First-principles data

- SnLi$_2$F$_6$ (P$\bar{3}$1m): DFT-PBE cell volume per atom 11.3 Å³/atom
- ZnCdSSe (R3m), -1% (0001) biaxial strain: Stillinger-Weber (force field) cell volume per atom 23.3 Å³/atom
- AlGaP$_2$ (R3m): PBE+D3(BJ) (remark: without LO-TO splitting) highest optical phonon frequency at Γ 445 1/cm
- GaP (R-3m): PW91 cell volume per atom 21.3 Å³/atom [experiment: GaP (F-43m): volume 20.24 Å³/atom (diffraction)]